First-principles data

- intermetallic Au₆PbBi in Pmm2: HSE06 (remark: without LO-TO splitting) highest zone-center phonon 131 cm-1
- iron gallium germanide (Fe₆GaGe) in P4/mmm: SevenNet-0 (machine-learned potential) (remark: without LO-TO splitting) highest zone-center phonon 226 cm-1
- CO₂ in Pbcn: HSE06+D3 (remark: without LO-TO splitting) highest zone-center phonon 2461 cm-1 [measured: CO2 (alpha-CO2 (cubic), Pa-3): highest zone-centre phonon 2344 cm⁻¹ (film, 65 K, infrared transmission spectroscopy)]
- rhodium silicide (RhSi₂) in Fm3̄m: PBEsol (remark: without LO-TO splitting) highest zone-center phonon 292 cm-1